DFT results

optB88-vdW gives α-dibismuth tritelluride a longitudinal speed of sound of 2.59 km/s, a transverse speed of sound of 1.51 km/s and a Debye temperature of 145 K. Experimentally, it has a longitudinal speed of sound of 2600 m/s (bulk reference value), a transverse speed of sound of 1.55 km/s (polycrystal, 300 K, resonant ultrasound) and a Debye temperature of 165 K (from elastic constants, ultrasound).
DFT (PBEsol) predicts that cubic perovskite barium lithium fluoride has a theoretical least direct gap of 6.62 eV. In experiments on it, the optical gap is 10.08 eV (single crystal, VUV absorption edge).
hybrid DFT (HSE06) gives A15 Nb3Ge [Pm-3n] a volume of 17 Å³ per atom. As measured, Nb3Ge (Pm-3n) has a volume of 17.25 Å³/atom (diffraction).
r²SCANh predicts that chalcopyrite lithium indium ditelluride has a volume of 33 Å³ per atom.
DFT (PBE) gives NdAlGe [I4<sub>1</sub>md] a volume of 22 Å³ per atom.
hybrid DFT (HSE06) predicts that Pb<sub>3</sub>BiV<sub>3</sub>O<sub>12</sub> [Cc] has a theoretical band gap of 3.9 eV.
rev-vdW-DF2 gives cubic Laves phase HfCo<sub>2</sub> a spin moment of Hf of 0.06 μB and a spin moment of Co of 0.35 μB.
r²SCAN+rVV10 predicts that RbInS2 [C2/c] has a formation energy of -1.2 eV per atom.